Computed values

compound	symmetry	case	method	V/N [Å^3/atom]	observed
Mo8Sn	I4/mmm	-	PET-OMat-S (machine-learned potential)	16.5	-
CoIn₂	Cmc2₁, orthorhombic	at 7.5 GPa	DFT-PBEsol	17.8	CoIn2 (Fddd) at ambient pressure: volume 18.46 Å³/atom (diffraction)